SrAg2SnSe4 [Ama2, #40] | HSEsol | magnetic moment: 0.0 μB per atom
MgAg2Zn [Fm-3m] | GGA-PBE | volume: 17 Å³ per atom; vs lab value: volume 16.78 Å³/atom (diffraction)
CaMnCoGe2 [P4/mmm] | r²SCAN | magnetic moment: 0.0 μB per atom
Cu3Au2O6 [C2, #5] | r²SCAN | volume: 13 Å³ per atom
RhNbO4 [P-421m] | r²SCAN | density: 6.44 g/cm³ | energy above competing phases: -25 meV/atom | cohesive energy: 5.95 eV/atom
K3Tl2Bi3 [Cmcm, #63] | r²SCAN+rVV10 | formation energy: -0.3 eV per atom
CaHfF6 [P-31c, #163] | r²SCAN | volume: 17 Å³ per atom
KCd4As3 [R-3m, #166] | r²SCAN | magnetic moment: 0.0 μB per atom
BaLu2ZnO5 [Pnma, #62] | r²SCAN | density: 8.80 g/cm³ | energy above competing phases: 7 meV/atom | cohesive energy: 6.07 eV/atom
half-Heusler hafnium nickel tin | r²SCAN | density: 10.53 g/cm³ | energy above competing phases: -199 meV/atom | cohesive energy: 5.44 eV/atom; vs lab value: density 10.5 g/cm³ (AgAsMg type, powder, X-ray density)
RhSeI [P3m1] | r²SCAN+rVV10 | formation energy: -0.4 eV per atom
Mn3PdO8 [R-3m, #166] | r²SCAN+U+rVV10 | density: 5.15 g/cm³ | energy above competing phases: 81 meV/atom
Sc2Hf2Ru7As6 [Fmmm] | r²SCAN | magnetic moment: 0.1 μB per atom
HBO2 (metaboric acid) [Cc, #9] | r²SCAN0 | magnetic moment: 0.0 μB per atom
LiCo2O4 [P2/m] | r²SCANh | largest atomic moment: 0.93 μB | magnetisation: 0.00 T | lead of parallel spins over the best other order: -26 meV per magnetic atom
SmCrTeO6 [P-31c, #163] | HSE (remark: 4f levels left out) | calculated band gap: 4.6 eV
Fe5Sb4 [P63/mmc] | GGA-PBE | formation energy: 0.1 eV per atom
Ti2W2Os2Si3 [Ima2, #46] | GGA-PBE | density: 11.69 g/cm³ | cohesive energy: 6.98 eV/atom | states at Fermi level: 0.26 per eV per atom
MnTe (manganese telluride) [I4/mmm, #139] | r²SCAN+rVV10 | calculated band gap: 0.0 eV; vs lab value: MnTe (P63/mmc): band gap 1.3 eV (roughly, an indirect gap, at liquid-helium temperature, on a bulk sample)
LiBeBN2 [P2/m] | r²SCAN | volume: 7 Å³ per atom
Ca2Pd2Bi [C2/c, #15] | r²SCAN | calculated band gap: 0.0 eV
MnTeO3 [R-3] | r²SCAN+U | largest atomic moment: 4.21 μB | magnetisation: 0.00 T | lead of parallel spins over the best other order: -42 meV per magnetic atom
BaSiB2O6 [Cc, #9] | r²SCAN | volume: 11 Å³ per atom
K2NaAlP2 [Ibam, #72] | GGA-PBE | volume: 26 Å³ per atom
Sr2BN2Cl [R-3m, #166] | GGA-PBE | magnetic moment: 0.0 μB per atom
Li4Ag2In [P2/m, #10] | r²SCAN+rVV10 | magnetic moment: 0.0 μB per atom
TlAgTe [Pnma, #62] | r²SCAN+rVV10 | formation energy: -0.2 eV per atom; vs lab value: formation enthalpy -62.8 kJ/mol, or -0.217 eV/atom (298 K, EMF)
thiogallate-type Hg2GeSe4 | GGA-PBE | magnetic moment: 0.0 μB per atom
Sr2NiIrO5 [P4/mmm, #123], spin-paired calculation | r²SCAN | volume: 13 Å³ per atom
BaSrZn2Sn2 [P-6m2, #187] | r²SCAN | density: 5.46 g/cm³ | energy above competing phases: 24 meV/atom | cohesive energy: 2.82 eV/atom | states at Fermi level: 0.32 per eV per atom
LaCu3Hf4O12 [Im-3] | r²SCAN (remark: the magnetic order is undecided) | magnetic moment: 0.1 μB per atom
Ag2NiF6 [C2/m] | r²SCAN+U (remark: the magnetic order is undecided) | largest atomic moment: 1.65 μB | magnetisation: 0.00 T | size of the spin polarisation at Fermi level: 100 % | lead of parallel spins over the best other order: 2 meV per magnetic atom